We ran GGA-PBE on alpha-molybdenum disilicide (space group I4/mmm) ((110)-plane biaxial strain: -2%) and found that its mean atomic volume is 13 Å3/atom. As measured, unstrained MoSi2 (I4/mmm) has a volume of 13.42 Å³/atom (diffraction). We ran optB88-vdW on TaMo2ReS8 (space group Imm2) and found that its mean atomic volume is 18 Å3/atom. When B2 YRh (at a pressure of 4 GPa) is calculated with r²SCAN (remark: doubtful), the DOS near E_F (about ±0.2 eV) is 0.481 states/eV per atom and the average Fermi velocity is 5.324 10⁵ m/s. We ran GGA-PBEsol on α-tungsten(VI) oxide (space group P4/nmm) and found that its bulk modulus B is 188 GPa. Experiment gives WO3 (P21/c) a bulk modulus of 27 GPa. We ran GGA-PBEsol on Nb2CN (space group R-3m) and found that its DOS near E_F (about ±0.2 eV) is 0.316 states/eV per atom and its average Fermi velocity is 7.379 10⁵ m/s. When In2Al3As5 (space group C2) (-1.5% biaxial strain in the (001) plane) is calculated with GGA-PBEsol, the mean atomic volume is 24 Å3/atom. When Pb4SSe3 (space group P4/mmm) is calculated with DFT-LDA, the mean atomic volume is 27 Å3/atom. We ran r²SCAN on orthorhombic hafnium zirconium titanium nitride HfZr₂TiN₄ (space group Pmm2) (ordered, space group Pmm2, 46% unlike pairs) and found that its calculated E_gap is 0.0 eV. When rhombohedral erbium zirconium carbide ErZrC₂ (space group R-3m) is calculated with r²SCAN, the mean atomic volume is 14 Å3/atom. When cubic Ru-Co-Al compound RuCoAl₂ (space group Fm-3m) is calculated with GGA-PBEsol, the ΔE_f is -0.6 eV/atom. We ran WC on a 2D slab of titanium vanadium oxide TiVO₄ and found that its DOS near E_F (about ±0.2 eV) is 0.548 states/eV per atom, its spin polarization near the Fermi level is 99.99 % and its highest spin magnetic moment among all atomic sites is 0.766 μB. When orthorhombic scandium indium aluminum nitride ScIn₂AlN₄ (space group Pmm2) is calculated with GGA-PBE, the ΔE relative to the Pmmm configuration is -39.76 meV atom⁻¹. When orthorhombic Cu-Mn compound Cu₃Mn (space group Pmmm) ((001)-plane biaxial strain: -3%) is calculated with GGA-PBEsol, the length of lattice vector a is 2.430 angstrom, the b-axis length is 3.565 angstrom, the length of lattice vector c is 5.258 angstrom, the crystal density is 8.953 g/cm³, the avg. NN distance r_NN is 2.430 angstrom and the smallest first-neighbour distance of manganese is 2.430 angstrom. When a 2D slab of VW₂S₃Se₃ is calculated with GGA-PBEsol (remark: doubtful), the vacuum work function is 5.5 eV. We ran GGA-PBEsol on orthorhombic hafnium niobium nitride Hf₂NbN₃ (space group Cmcm) and found that its mean atomic volume is 11 Å3/atom. We ran GGA-PBE on orthorhombic ordered Na₀.₂₅Rb₀.₇₅H (space group Pmmm) (under uniaxial strain of +0.5% in the [010] direction) and found that its maximum distance from Rb to its first-shell neighbors is 3.090 angstrom and its average transverse strain is -0.088 %. When cubic Ta-Mo-Hg compound Ta₂MoHg (space group Fm-3m) is calculated with r²SCAN, the DOS(E_F) is 0.221 states/eV per atom and the average Fermi velocity is 2.580 10⁵ m/s. When Hf5ZrN6 (space group P-6m2) is calculated with GGA-PBEsol, the DOS near E_F (about ±0.4 eV) is 0.245 states/eV per atom. We ran DFT-LDA on cubic iron (space group Fm-3m) ((001)-plane biaxial strain: +1.6%) (remark: doubtful) and found that its DOS near E_F (about ±0.2 eV) is 1.613 states/eV per atom and its average Fermi velocity is 3.940 10⁵ m/s. When omega-phase titanium (at a pressure of 3 GPa) is calculated with spline MEAM (force field), the mean atomic volume is 17 Å3/atom. In the lab, Ti (P63/mmc) at ambient pressure shows a volume of 17.66 Å³/atom (diffraction). When tetragonal Ag-Ga-Sn compound AgGaSn (space group I4mm) is calculated with MACE-MPA-0 (machine-learned potential), the minimum optical phonon frequency ω_min at the Γ point (imaginary modes negative) is 26.12 cm-1. We ran GGA-PBEsol on wurtzite indium nitride (space group P6₃mc) (under uniaxial strain of +0.75% in the [1-100] direction) and found that its strain energy is 0.348 meV atom⁻¹ and its uniaxial tensile stress (negative in compression) is 1.135 GPa. We ran GGA-PBEsol on monoclinic cadmium manganese telluride Cd₂MnTe₃ (space group Cm) (under uniaxial strain of +1% in the [010] direction) and found that its average electron effective mass is 0.14 mₑ. When tetragonal Ruddlesden-Popper Sr₃Hf₂O₇ (under uniaxial strain of +2% in the [110] direction, other dimensions fixed) is calculated with GGA-PBEsol, the average electron effective mass is 0.50 mₑ. When Hg2TiSe4 (space group I-4) is calculated with GGA-PBEsol, the mean atomic volume is 27 Å3/atom. We ran GGA-PBE on orthorhombic titanium niobium vanadium oxide Ti₂NbVO₈ (space group Pmmm) ((100)-plane biaxial strain: +1%) and found that its DOS near E_F (about ±0.4 eV) is 0.398 states/eV per atom, its spin polarization near the Fermi level is 62.82 % and its highest spin magnetic moment among all atomic sites is 1.270 μB. We ran vdW-DF-C09 on CdZnSe2 (space group P63mc) (+1.5% biaxial strain in the (0001) plane) and found that its average electron effective mass is 0.08 mₑ. When rhombohedral indium cadmium manganese chloride In₂CdMnCl₆ (space group R3) (keeping the Ag₂CdMnCl₆ lattice) is calculated with GGA-PBEsol, the highest spin magnetic moment among all atomic sites is 4.333 μB. We ran optB88-vdW on orthorhombic LiSbSe₂ (space group Pmmm) (remark: doubtful: it includes the strain energy of another functional's geometry) and found that its ΔE relative to the I41/amd configuration is 47.83 meV atom⁻¹. We ran MACE-MPA-0 (machine-learned potential) on orthorhombic Mo-Ag compound MoAg (space group Cmmm) ((001)-plane biaxial strain: +1.6%) and found that its strain energy is 9.233 meV atom⁻¹ and its mean in-plane stress (negative in compression) is 5.424 GPa. We ran GGA-PBEsol on rhombohedral lanthanum silver oxide LaAgO₂ (space group R-3m) (under uniaxial strain of +1% in the [0001] direction) and found that its mean atomic volume is 19 Å3/atom. We ran r²SCAN on tetragonal strontium scandium tantalum oxide Sr₂ScTaO₆ (space group P4/mmm) (remark: doubtful) and found that its average electron effective mass is 0.46 mₑ.